First-principles data

## As$_2$OSi$_2$ (space group No. 36)
PBE+D3 results
hole effective mass (harmonic mean over directions): 0.624 m_0

## hexagonal lanthanum oxysulphide (space group No. 164)
LDA (VWN) results
hole effective mass (harmonic mean over directions): 1.514 m_0

## hexagonal trisodium antimonide, -1% biaxial strain in the (0001) plane
DFT (LDA) results
hole effective mass (harmonic mean over directions): 0.207 m_0
ΔE vs. the undeformed cell: 1.200 meV per atom
average in-plane stress (σ$_{xx}$ + σ$_{yy}$)/2 (tensile > 0): -0.666 GPa

## MgS$_3$Zn$_2$ (space group No. 119), on the lattice of CdZn2S3
revPBE results
hole effective mass (harmonic mean over directions): 0.489 m_0

## KLiTe (space group P4/nmm)
DFT (LDA) results
remark: doubtful
hole effective mass (harmonic mean over directions): 0.595 m_0

## HgSSe$_2$Zn$_2$ (space group No. 119)
DFT-PBEsol results
hole effective mass (harmonic mean over directions): 0.119 m_0
arithmetic mean of the Voigt and Reuss shear moduli: 23.37 GPa
Young's modulus E in the Hill approximation: 62.50 GPa
single-crystal elastic constant C11: 101.4 GPa
single-crystal elastic constant C12: 34.66 GPa

## Al2PSb (space group P-4m2), +0.75% uniaxial strain along [001]
PBE+D3 results
hole effective mass (harmonic mean over directions): 0.240 m_0

## wurtzite ZnS (space group P63mc), +3% biaxial strain in the (0001) plane, other dimensions held
revPBE+D3(BJ) results
hole effective mass (harmonic mean over directions): 0.401 m_0
ΔE vs. the undeformed cell: 18.55 meV per atom
average in-plane stress (σ$_{xx}$ + σ$_{yy}$)/2 (tensile > 0): 4.796 GPa
lab value: unstrained ZnS (P63mc): hole mass 0.49 m_e (in the basal plane, top)

## β-copper monochloride
GFN1-xTB (tight binding) results
hole effective mass (harmonic mean over directions): 2.658 m_0
lab value: CuCl (F-43m): hole mass 2 m_e (experimental value from a literature table)

## Cd2ZnSe3 (space group I-4m2)
DFT (LDA) results
hole effective mass (harmonic mean over directions): 0.145 m_0

## GaInN$_3$Sc (space group No. 156)
DFT-PBEsol results
hole effective mass (harmonic mean over directions): 0.672 m_0

## dilithium cyanamide (space group No. 139), +3% biaxial strain in the (001) plane
DFT (r2SCAN) results
hole effective mass (harmonic mean over directions): 1.169 m_0
ΔE vs. the undeformed cell: 3.848 meV per atom
average in-plane stress (σ$_{xx}$ + σ$_{yy}$)/2 (tensile > 0): 1.912 GPa

## P$_2$Sr$_2$Zn (space group No. 139)
WC results
hole effective mass (harmonic mean over directions): 0.427 m_0

## zinc germanium dinitride (space group No. 166)
PBEsol+D3 results
hole effective mass (harmonic mean over directions): 0.613 m_0

## ordered Sn$_{0.75}$Si$_{0.25}$O$_2$ (space group No. 71)
SCAN results
hole effective mass (harmonic mean over directions): 1.402 m_0
energy relative to the composition-weighted average of SnO$_2$ and SiO$_2$ in their P42/mnm forms: 96.72 meV per atom

## ordered YSc$_{0.5}$In$_{0.5}$N$_2$ (space group No. 166)
DFT-PBE results
hole effective mass (harmonic mean over directions): 0.567 m_0

## rhombohedral aluminium trifluoride
GLLB-SC results
remark: doubtful
hole effective mass (harmonic mean over directions): 6.959 m_0

## C$_2$HfSi (space group No. 160), +2% uniaxial strain along [0001], other dimensions held
DFT-PBEsol results
remark: doubtful
hole effective mass (harmonic mean over directions): 1.162 m_0

## cubic perovskite CsF$_3$Hg, at 10 GPa
mBJ results
remark: doubtful
hole effective mass (harmonic mean over directions): 0.957 m_0

## CaP$_2$Zn$_2$ (space group No. 164)
revPBE results
hole effective mass (harmonic mean over directions): 0.230 m_0

## rubidium silver bismuth chloride (space group No. 225), on the lattice of Cs2AgBiCl6
DFT-PBEsol results
hole effective mass (harmonic mean over directions): 0.391 m_0

## CsAu (space group Pm-3m), -2.4% uniaxial strain along [001]
DFT-PBEsol results
hole effective mass (harmonic mean over directions): 0.132 m_0
ΔE vs. the undeformed cell: 0.955 meV per atom
σ (uniaxial, tension positive): -0.342 GPa

## CsLuS2 (space group R-3m)
DFT-PBE results
hole effective mass (harmonic mean over directions): 0.520 m_0

## AlB3N4 (space group P-43m)
DFT-PBEsol results
hole effective mass (harmonic mean over directions): 0.647 m_0